DFT (PBEsol) gives a (10-10)-oriented surface of CoNi2Si6 in P-3m1 (9.8 Å thick) a work function of 4.86 eV.
r2SCAN+rVV10 gives the (10-10) surface of hcp Sc in P63/mmc (14.4 Å film) a work function of 3.71 eV. Experiment gives Sc (P63/mmc) a work function of 3.5 eV.
DFT-LDA predicts that a (010)-oriented surface of Fe3CoPdNi in Amm2 (3.6 Å thick) has a work function of 5.01 eV.
DFT (PBEsol) gives a (0001) surface slab of Bi (with a thickness of about 8 Å) (remark: doubtful) a work function of 4.18 eV.
DFT (PBEsol) gives a (010)-oriented surface of Ti2CN in Pmmn (8.5 Å thick) a work function of 3.55 eV.
r2SCAN meta-GGA predicts that a (001) surface slab of NbC (thickness ≈ 11 Å, Ti substituted for the outermost Nb) has a work function of 3.96 eV.
DFT (PBE) predicts that a (110)-oriented surface of TiMoRe2 in Fm-3m (6.6 Å thick) has a work function of 4.71 eV.
DFT (PBE) predicts that a (101)-oriented surface of Ni2B in I4/mcm (4.8 Å thick) has a work function of 4.78 eV.
DFT (PBE) predicts that a freestanding sheet of BiTaSe4 has a work function of 5.53 eV.
r2SCAN meta-GGA gives a (0001)-oriented surface of Hg3Li in P63/mmc (9.6 Å thick) a work function of 3.85 eV.
DFT-LDA predicts that a freestanding sheet of CdI2-type PtSe2 (N = 3 layers) has a work function of 4.95 eV.
DFT (PBEsol) gives a Te atom occupying a Cl lattice site in a sheet of Fe2AsCl (25% Te doping) (remark: doubtful) a work function of 5.07 eV.
PBE+D3(BJ) predicts that a (001)-oriented surface of NaCl-type InAs (16.9 Å thick) has a work function of 4.49 eV. Experimentally, InAs (phase not stated) has a work function of 4.5 eV (2e+17 carriers per cm³, 4 K, electron field emission).
PBE+D3 gives a (001)-oriented surface of CdIn2 in C2/m (22.8 Å thick) a work function of 3.97 eV.
DFT (PBE) gives a (001)-oriented surface of MnP-type NiSi (5.6 Å thick) a work function of 4.33 eV. Measurements on NiSi (Pnma) find a work function of 4.82 eV.
r2SCAN+D3(BJ) gives a freestanding sheet of TaMo3Se8 in Cm (1-layer slab) a work function of 5.46 eV.
DFT (PBEsol) predicts that a (110) film of AlCu (about 14 Å thick, with Ga for the outermost Al) has a work function of 4.59 eV.
PBE+D3(BJ) predicts that a freestanding sheet of TaSe2 in P63/mmc (1-layer slab) has a work function of 5.36 eV. Experiment gives TaSe2 (P63/mmc) a work function of 5.5 eV (film, 4 layers, in-situ ultraviolet photoemission).
revPBE gives a (111)-oriented surface of L12-ordered Fe3Pt (4.2 Å thick) a work function of 4.57 eV.
RPBE gives the (010) surface of TaW in Cmmm (18.5 Å film) a work function of 4.63 eV.
DFT (PBEsol) gives a (10-10)-oriented surface of L11 NiCu (3.5 Å thick) a work function of 4.90 eV.
optB88-vdW predicts that the (10-11) surface of Ta2NbC3 in P-62m (10.0 Å film) has a work function of 4.98 eV.
DFT (PBEsol) predicts that a (100) surface slab of Ba4Sr (roughly 11 Å in thickness, a {210} face of the cubic parent, outermost barium substituted with cesium) has a work function of 2.11 eV.
DFT (PBE) predicts that a (10-10)-oriented surface of Ti2AlC MAX phase (13.3 Å thick) has a work function of 3.70 eV.
DFT (PBE) predicts that the (11-20) surface of MgSnBi2 in R3m (7.3 Å film) has a work function of 4.47 eV.
DFT (PBE) predicts that a sheet of YCBr in C2/m (2 layers) has a work function of 4.51 eV.
DFT (PBE) predicts that a (110)-oriented surface of Heusler MnCo2Si (5.9 Å thick) has a work function of 4.54 eV.
DFT (PBEsol) gives a (110)-oriented surface of Fe3Ni2 in I4/mmm (5.3 Å thick) a work function of 4.30 eV.
DFT-LDA predicts that a (110)-oriented surface of CaB6 in Pm-3m (8.8 Å thick) has a work function of 5.28 eV. Experiment gives CaB6 (Pm-3m) a work function of 2.86 eV (thermionic emitter).
DFT (PBEsol) gives a (100)-oriented surface of epsilon-Au3In (4.7 Å thick) a work function of 4.75 eV.
r2SCAN meta-GGA gives a (001)-oriented surface of SeS in P4/mmm (11.0 Å thick) a work function of 5.36 eV.
WC predicts that a (010)-oriented surface of SrCaNi4As4 in C2/m (8.2 Å thick) has a work function of 3.70 eV.